a NaCl-type LuBi(001) slab (6.2 Å thick) was studied in DFT (PBE), where its work function equals 4.2 eV.

The (010) surface of MoSi2C3 (Imm2) (14.5 Å film) was studied in DFT-LDA, where its work function equals 5.5 eV.

Within DFT (PBE), an ordered RuGe0.5Si0.5(100) slab (P2_1) (4.8 Å thick) is found to have a work function of 4.5 eV.

Within DFT-LDA, the (100) surface of SrPd2P2 (I4/mmm) (4.2 Å film) is found to have a work function of 3.8 eV.

Within DFT (PBE), a CrAu4(110) slab (I4/m) (4.6 Å thick) is found to have a work function of 5.1 eV.

an Ag2PdSn(11-20) slab (P3m1) (7.7 Å thick) was studied in DFT (PBEsol), where its work function equals 4.2 eV.

Within DFT (PBEsol), a Ce2NiSi3(11-20) slab (P-6m2) (4.0 Å thick) is found to have a work function of 4.0 eV.

Within rVV10, the (100) surface of FeB-type HfSi (Pnma) (3.5 Å film) is found to have a work function of 3.5 eV.

a CoCuAl(100) slab (I4mm) (5.7 Å thick) was studied in r2SCAN meta-GGA, where its work function equals 4.4 eV.

Within r2SCAN+D3(BJ)+SOC, a sheet of W2NbS4Se2 (Cm) (2 layers) is found to have a work function of 5.8 eV.

Within DFT (PBE), the (110) surface of PdNiGaAl (P4mm) (8.3 Å film) is found to have a work function of 4.6 eV.

Within DFT (PBEsol), a NbSb2(110) slab (C2/m) (10.0 Å thick) is found to have a work function of 4.7 eV.

a B20 MnSi(001) slab (4.5 Å thick) was studied in DFT (PBEsol), where its work function equals 4.5 eV.

Within DFT (PBE), the (11-20) surface of Ni2Cu (P-3m1) (3.8 Å film) is found to have a work function of 4.4 eV.

Within DFT (PBEsol), a slab cut parallel to the (001) plane of Co3Pd2 (approximately 8 Å thick, {210} in cubic notation) is found to have a work function of 4.5 eV.

a Ni3In2Sb2(010) slab (Cm) (10.2 Å thick) was studied in DFT (PBE), where its work function equals 4.4 eV.

Within DFT (PBEsol), the (110) surface of wilkmanite (Ni3Se4) (C2/m) (3.5 Å film) is found to have a work function of 4.9 eV.

Within DFT (PBEsol), a neutral Ca vacancy in a sheet of Ca2CuO2Br2 (28-site supercell) (remark: doubtful) is found to have a work function of 6.3 eV.

Within DFT (PBE), a Pt3In5Ga(100) slab (I-4m2) (4.5 Å thick) is found to have a work function of 4.3 eV.

Within RPBE, an orthorhombic PtSi(001) slab (8.9 Å thick) is found to have a work function of 4.7 eV. In experiments on PtSi (Pnma), the work function is 4.97 eV.

Within AM05, the (0001) surface of Zr3Al (P63/mmc) (5.0 Å film) is found to have a work function of 3.6 eV.

The (10-10) surface of Hf5ZrN6 (P-62m) (14.2 Å film) was studied in DFT (PBE), where its work function equals 4.0 eV.

A slab cut parallel to the (0001) plane of Pb (ca. 15 Å thick) was studied in PW91, where its work function equals 3.8 eV.

a NiAu(10-10) slab (R-3m) (6.5 Å thick) was studied in DFT (PBE), where its work function equals 5.2 eV.

an α-Pt2Si(100) slab (9.8 Å thick) was studied in DFT (PBE), where its work function equals 5.2 eV. Experimentally, Pt2Si (I4/mmm) has a work function of 5.17 eV (photoemission in ultrahigh vacuum).

A slab cut parallel to the (100) plane of WGeSi (about 8 Å thick, with titanium in place of the outermost germanium) was studied in DFT-LDA, where its work function equals 4.4 eV.

Within r2SCAN meta-GGA, an ordered Sc0.5Al0.5N(10-10) slab (R-3m) (5.2 Å thick) is found to have a work function of 4.0 eV.

a Si2CGe(11-20) slab (P3m1) (3.4 Å thick) was studied in DFT-LDA, where its work function equals 4.7 eV.

Within r2SCAN meta-GGA, the (110) surface of γ-TiAl (P4/mmm) (16.0 Å film) is found to have a work function of 4.1 eV.

Within vdW-DF-cx, an IrCuAl4(100) slab (I422) (6.1 Å thick) is found to have a work function of 4.2 eV.

a TiCuSb(11-20) slab (P6_3/mmc) (9.0 Å thick) was studied in DFT (PBEsol), where its work function equals 4.1 eV.

a CoPtNi(110) slab (I4mm) (5.6 Å thick) was studied in r2SCAN meta-GGA, where its work function equals 5.1 eV.